First-principles data

Compound & Space group & System & Functional & Remark & Result & lab value \\
\hline
IrRuO3 & Pm-3m & - & revTPSS & - & theoretical band-gap energy 0.00 eV & - \\
La10Ag8ZnCu & I4/mmm & - & r2SCAN meta-GGA & - & average volume per atom 27.3 A^3/atom & - \\
PbBe2ZnSe4 & Pm & - & DFT (PBEsol) & - & theoretical band-gap energy 0.39 eV & - \\
VPtSe3Te & Cm & +3% equibiaxial strain in (100) & rev-vdW-DF2 & - & largest local spin magnetic moment μ_spin 1.141 Bohr magnetons; strain energy per atom 10.96 meV atom⁻¹; ⟨σ∥⟩ (tension positive) 2.852 GPa & - \\
LiZn2ScO4 & I-42m & - & DFT (PBEsol) & - & bulk elastic modulus 108 GPa & - \\
LiCu3ZrTe4 & P-43m & +1.2% shear, axes [001] and [110] & HSE03 & - & lowest photon energy hν with α ≥ 10 μm⁻¹ 2.665 eV; 589 nm reflectivity 27.63 %; index of refraction n for 589 nm light 3.216; imaginary part of the refractive index at 589 nm 0.000; index of refraction n for 193 nm light 1.831; imaginary part of the refractive index at 193 nm 1.352 & - \\
Li3AgI4 & Amm2 & - & r2SCAN+SOC & - & harmonic average of the effective mass of holes over crystal directions 0.733 m_0 & - \\
InAl2GaN3As & Pm & - & r2SCAN meta-GGA & - & average volume per atom 14.3 A^3/atom & - \\
B5SbAs4 & R3m & - & GFN1-xTB (tight binding) & - & theoretical minimum direct band gap 2.612 eV & - \\
MnFe2Al4 & R-3m & - & PET-OMat-S (machine-learned potential) & not the ground state & E_form -0.27 eV atom⁻¹ & - \\
InGa6As5P2 & Imm2 & - & HSE06 hybrid DFT & - & theoretical band-gap energy 1.39 eV & - \\
In8AlGaP6Sb4 & C2 & +1.5% shear strain between [100] and [010] & HSE03+SOC & - & theoretical band-gap energy 0.35 eV & - \\
Y3CoZn2 & P4/mmm & - & MS-B86bl & doubtful & mean density of states in a window of roughly ±0.2 eV centred on EF 0.698 states/eV per atom & - \\
HfFe2In & P4/mmm & on the lattice of TiFe2In & LDA (VWN) & - & mean density of states in a window of roughly ±0.2 eV centred on EF 1.143 states/eV per atom; avg. Fermi velocity vF 1.799 10⁵ m/s; spin polarisation near the Fermi level -60.64 %; largest local spin magnetic moment μ_spin 0.456 Bohr magnetons & - \\
MnNiSeS & Pmm2 & uniaxial strain ∥ [010]: +2% & r2SCAN+rVV10 & - & average volume per atom 17.3 A^3/atom & - \\
Ta2MoO6 & P-31m & - & HSE03 & - & total magnetic moment per atom 0.44 Bohr magnetons per atom & - \\
Hg3Mn3Se2Te4 & P3m1 & - & DFT (PBEsol) & - & mean density of states in a window of roughly ±0.4 eV centred on EF 0.382 states/eV per atom; spin polarisation near the Fermi level -70.00 %; largest local spin magnetic moment μ_spin 4.182 Bohr magnetons & - \\
Au7Mn2 & P-31m & - & r2SCAN meta-GGA & not the ground state & average volume per atom 17.3 A^3/atom & - \\
LaRh2Si2 & I4/mmm & - & r2SCAN meta-GGA & - & theoretical band-gap energy 0.00 eV & - \\
C10H12N2S4 & P-1 & - & HSE06+BSE & - & binding energy E_bind of the lowest momentum-direct exciton 1.905 eV; excitation energy of the lowest-lying bright excitonic state 3.084 eV & - \\
CuCo2Al3 & I4/mmm & +6.75% shear, axes [100] and [001] & HSE06 hybrid DFT & - & theoretical band-gap energy 0.00 eV & - \\
SrPdIn & P-62m & - & r2SCAN meta-GGA & without LO-TO splitting & highest-frequency Γ mode without LO–TO splitting 146 cm-1 & - \\
GeH3Cl & Cmc21 & at 1 GPa & rVV10 & without LO-TO splitting & highest-frequency Γ mode without LO–TO splitting 2156 cm-1 & - \\
K2TeCl4Br2 & I4/mmm & - & PET-OMAD-S (machine-learned potential) & - & average volume per atom 30.2 A^3/atom & - \\
Lu2Sc6SbAs7 & Imm2 & - & PET-MAD-S 1.6 (machine-learned potential) & - & average volume per atom 21.6 A^3/atom & - \\
FeAsO4 & C2 & lattice parameters set to FePO4 values & DFT (PBEsol) & - & largest local spin magnetic moment μ_spin 3.884 Bohr magnetons & unstrained FeAsO4 (P21/c): ordered moment = 4.01 μB (for Fe, 4.2 K, time-of-flight neutron powder diffraction) \\
Mn4P3 & C2/m & - & DFT (PBEsol) & - & E_form -0.59 eV atom⁻¹ & - \\
MgHg4S2Se3 & R3m & biaxially strained by -2.25% in the (0001) plane, cell otherwise fixed & r2SCAN meta-GGA & - & mean nearest-neighbour distance 2.550 Å; d_min(S–first shell) 2.483 Å; maximum first-shell bond length around sulfur 2.550 Å & - \\
CdCoAl4O8 & F-43m & - & r2SCAN meta-GGA & - & total magnetic moment per atom 0.21 Bohr magnetons per atom & - \\
Rb4Te3Se & Pm & biaxially strained by +3% in the (001) plane, cell otherwise fixed & rMS-RPBEl & - & theoretical band-gap energy 1.40 eV & - \\
C2H5N11O2 & P-1 & pressurized to 1.5 GPa & r2SCAN+D3(BJ) & - & average volume per atom 9.4 A^3/atom & C2H5N11O2 (P-1) at ambient pressure: volume = 10.44 Å³/atom (153 K, diffraction) \\
Li2V2Se3S & P3m1 & - & DFT (PBEsol) & - & c13 37.00 GPa; c33 122.2 GPa; c44 47.52 GPa; Poisson's ratio (Voigt–Reuss–Hill average) 0.215; longitudinal wave velocity of the polycrystalline aggregate 5.389 km s⁻¹; transverse wave speed cT in a polycrystalline solid 3.246 km s⁻¹ & - \\